Calculated properties

PBEsol run on NaInS₂ (R3̄m) finished: elastic constant C44 = 26.89 GPa, Voigt-Reuss-Hill Poisson ratio ν_VRH = 0.248, isotropic aggregate V_P = 4.772 km s⁻¹, aggregate shear-wave velocity V_S = 2.761 km s⁻¹, Debye temperature from elastic wave velocities = 332.1 K
PET-MAD-S 1.6+D3(BJ) (machine-learned potential) run on Zn₃Si₂GeN₆ (P31m) finished: E_f = -0.57 eV per atom
PBEsol run on (112̄0) In₃TeSeS surface (P3m1), d_slab = 8.3 Å finished: DOS within ~0.2 eV of E_F = 0.355 states/eV per atom
r²SCAN run on MgCd2Zn3O6 (Cm) finished: theoretical largest spacing between adjacent energy levels near the Fermi level = 0.945 eV, theoretical electronic gap between occupied and empty levels = 0.945 eV
PBE run on TaSe2 (P63/mmc) finished: DOS within ~0.2 eV of E_F = 0.814 states/eV per atom
PET-OMat-S+D3(BJ) (machine-learned potential) run on Hf₃S₅Se (Cm) finished: Hill-averaged shear modulus G_H = 26.25 GPa, Young's modulus E in the Hill approximation = 64.07 GPa
PET-OMAD-S+D3(BJ) (machine-learned potential) run on (112̄0) ordered GaP₀.₈As₀.₂ surface (R3m), d_slab = 5.8 Å finished: surface energy = 1.14 J/m²
rev-vdW-DF2 run on (100) ZrO₂ surface (Pca2₁), d_slab = 13.1 Å finished: electron affinity (EA) = 3.93 eV; vs measured: ZrO2 (phase not stated): electron affinity 2.4 eV
MACE-MPA-0 (machine-learned potential) run on (100) D023 HfAl₃ surface (I4/mmm), d_slab = 7.9 Å finished: surface energy = 1.62 J/m²
HSE06 run on (001) LaYO₃ surface (C2/m), d_slab = 22.9 Å finished: theoretical minimum direct band gap = 4.801 eV
PBE+D3(BJ) run on SnCuO₂ (P4mm), two-dimensional structure, 4-layer slab finished: mean nearest-neighbour distance = 2.025 Å, thickness between the outermost atoms = 14.48 Å, mean interlayer distance = 4.312 Å
HSE06@PBE run on 1T-HfS₂, two-dimensional structure, 4-layer slab finished: theoretical energy gap = 1.99 eV; vs measured: bulk HfS2 (P-3m1): band gap 1.7 eV
PBE run on ordered MgS₀.₆Se₀.₄ (R3m) finished: theoretical energy gap = 2.67 eV
PBEsol run on orthorhombic MgSiN₂ (Pna2₁), substitutional silver on the magnesium site, 1 out of 8 (remark: doubtful) finished: total spin moment per cell = 0.323 μ_B, highest spin magnetic moment among all atomic sites = 0.082 μ_B
PBEsol run on (110) L10 FeNi surface, d_slab = 5.2 Å finished: surface energy = 2.79 J/m²
B3LYP run on InSb (P3m1), neutral In-on-Sb antisite, 36-atom cell finished: highest spin magnetic moment among all atomic sites = 0.000 μ_B